Calculated properties

V4CP2 (space group Pbam) by r²SCAN -> density ρ 5.46 g/cm³, cohesive energy (E_coh) 5.54 eV per atom, electronic density of states at the Fermi level N(E_F) 0.532 per eV per atom
V2O5 (vanadium pentoxide) (space group C2/m) by r²SCAN+rVV10 -> shear modulus 40 GPa, Young's modulus 102 GPa
MgSi2C2O (space group R3m) by r²SCAN -> shear modulus 152 GPa, Young's modulus 361 GPa
BeCoB (space group Pna2_1) by r²SCAN -> E_f -0.11 eV per atom
GaCu2Ge (space group P2_1/m) by r²SCAN -> density ρ 7.20 g/cm³, ΔE vs. competing phases 49 meV per atom, electronic density of states at the Fermi level N(E_F) 0.22 per eV per atom
NbAlInSe5 (space group C2) by r²SCAN+rVV10 -> atomic volume 25.4 Å³ per atom
Mg3Si4B6F40 (space group P-3) by HSE -> calculated energy gap 10.34 eV
NbO2F (space group R-3m) by DD-RSH-CAM with spin-orbit coupling -> calculated E_g^dir − E_g (DD-RSH-CAM) 0.00 eV
kröhnkite-type Na2Mn(SO4)2·2H2O by r²SCAN+U -> density ρ 2.77 g/cm³, ΔE vs. competing phases -3 meV per atom; vs measured: density 2.824 g/cm³ (pycnometry)
Zn3MgS4 (space group Pmc2_1) by HSE -> calculated E_g (direct) 3.34 eV; vs measured: Zn0.75Mg0.25S (alloy, P63mc): band gap 3.95 eV (film, 300 K, optical transmission)
TiTaO3 (space group P1) by r²SCAN+U -> density ρ 7.83 g/cm³, ΔE vs. competing phases 79 meV per atom
half-Heusler MnLiAs by r²SCAN -> density ρ 4.20 g/cm³, ΔE vs. competing phases 50 meV per atom, cohesive energy (E_coh) 3.22 eV per atom; vs measured: MnLiAs (LiMnP type, P4/nmm): density 4.02 g/cm³ (measured density)